Comparing methods with experiment: volume

CaGaN (P4/nmm): calculated: PBE 16.25 Å³/atom; PBEsol 15.53 Å³/atom; BLYP 17.09 Å³/atom; r2SCAN 15.87 Å³/atom; HSE06 16 Å³/atom | measured: 16.05 Å³/atom (diffraction)
UAu2In (Fm-3m): calculated: r2SCAN 21.93 Å³/atom | measured: 21.15 Å³/atom (diffraction)
RbCrO3Cl (P21/c): calculated: r2SCAN 20.37 Å³/atom | measured: 20.33 Å³/atom (diffraction)
C5H5AuClNO (P-1): calculated: HSE06+D3 13.03 Å³/atom; r2SCAN+rVV10 12.28 Å³/atom; rVV10 12.61 Å³/atom; r2SCAN+D3(BJ) 12.53 Å³/atom | measured: 12.81 Å³/atom (150 K, diffraction)
C16H6F4N2O2 (P21/c): calculated: r2SCAN+D3(BJ)-ATM 10.11 Å³/atom; rVV10 10.09 Å³/atom; r2SCAN+D3(BJ) 10.01 Å³/atom; optPBE-vdW 10.33 Å³/atom; PET-OMat-S+D3(BJ) (machine-learned potential) 10.45 Å³/atom | measured: 10.29 Å³/atom (100 K, diffraction)
C3H12Ga2N2Se7 (P21): calculated: r2SCAN+rVV10 14.43 Å³/atom | measured: 14.55 Å³/atom (293 K, diffraction)
Ta2S (Pbcm): calculated: LDA 16.77 Å³/atom; r2SCAN 17.58 Å³/atom | measured: 17.35 Å³/atom (diffraction)
VFe (Pm-3m): calculated: PBE 11.95 Å³/atom; r2SCAN 12.64 Å³/atom; LDA 11.08 Å³/atom; OFR2 11.62 Å³/atom; CHGNet 0.3.0 (machine-learned potential) 12.02 Å³/atom | measured: 12.32 Å³/atom (diffraction)
C2H3Cl3 (Pnma): calculated: r2SCAN+rVV10 15.46 Å³/atom | measured: 16.98 Å³/atom (220 K, diffraction)
CaCu3Mn4O12 (Im-3): calculated: PBE+U 10.13 Å³/atom | measured: 9.49 Å³/atom (diffraction)
Sr4Fe4O11 (Cmmm): calculated: r2SCAN+U 12.19 Å³/atom; MACE-MPA-0 (machine-learned potential) 12.8 Å³/atom; PBEsol 11.56 Å³/atom; r2SCAN 12.06 Å³/atom | measured: 12.17 Å³/atom (diffraction)
C10H14Cd2Cl4CuN4O8 (P-1): calculated: PBEsol 12.28 Å³/atom; PBEsol+U 12.07 Å³/atom; r2SCAN+rVV10 11.87 Å³/atom; r2SCAN 12.47 Å³/atom; HSE06 13.09 Å³/atom | measured: 12.39 Å³/atom (190 K, diffraction)
C6H10N8O5 (P-1): calculated: r2SCAN+rVV10 8.55 Å³/atom | measured: 8.95 Å³/atom (150 K, diffraction)
SrAu5 (P6/mmm): calculated: HSE06 21.49 Å³/atom; LDA 20.16 Å³/atom; PBE 21.88 Å³/atom; PBEsol 20.68 Å³/atom; vdW-DF2 24.55 Å³/atom | measured: 21.10 Å³/atom (diffraction)
C14H18F6N2O2 (P-1): calculated: r2SCAN+rVV10 8.5 Å³/atom | measured: 8.96 Å³/atom (105 K, diffraction)
rhombohedral LaOF: calculated: HSE06 15.89 Å³/atom; PBE 16.21 Å³/atom; PBEsol+D3(BJ) 15.38 Å³/atom; r2SCAN+D3(BJ) 15.75 Å³/atom; MACE-MPA-0 (machine-learned potential) 16.14 Å³/atom | measured: 15.96 Å³/atom (diffraction)